First-principles data

1. ordered GeSe0.5S0.5 (space group Pmc2_1): r2SCAN+rVV10 computed bandgap 1.2 eV; vs expt.: GeSe0.5S0.5 (alloy, Pnma): band gap 1.38 eV (polarised absorption and photoreflectance)